DFT results

Within HISS, C12H8N4O2 (C2/m, No. 12) is found to have a theoretical minimum direct energy gap of 2.594 eV.
Al2CoSi2 (C2/m, No. 12) was studied in mBEEF, where its average DOS within approximately ±0.2 eV of the Fermi level equals 0.275 states/eV per atom.
C10H6Cl2N2S2 (P-1, No. 2) (at 4 GPa) was studied in HSE06+D3, where its theoretical band-gap energy equals 3.05 eV.
C2PbSeTi4 (P-6m2, No. 187) was studied in r²SCAN+SOC (remark: doubtful: it includes the strain energy of another functional's geometry), where its E_form equals -0.99 eV per atom.
Cd3SeSnTe3 (R3m, No. 160) was studied in GGA-PBEsol, where its volume equals 26.7 Å3/atom.
O5Sc2Sr2 (P4/mmm, No. 123) (uniaxially strained by -1% along [100]) was studied in rigid-ion Morse (force field), where its strain energy Es equals 0.466 meV atom⁻¹ and its uniaxial stress (tension positive) equals -0.987 GPa.
Within r²SCAN, AgAuK2Se2 (C2/m, No. 12) (in the K2AgAuS2 lattice) is found to have a bulk modulus B of 30 GPa.
Ag3AsSe3 (R3c, No. 161) was studied in r²SCAN, where its cell parameter a equals 11.38 Å, its c lattice constant equals 8.961 Å, its mass per unit volume equals 6.305 g/cm^3, its nearest-neighbor distance averaged over all atoms equals 2.486 Å, its shortest Ag–neighbor distance in the first coordination shell equals 2.557 Å and its first-shell Ag bond distance (max.) equals 2.840 Å. Measurements on it find a = 11.299, c = 8.759 Å (diffraction).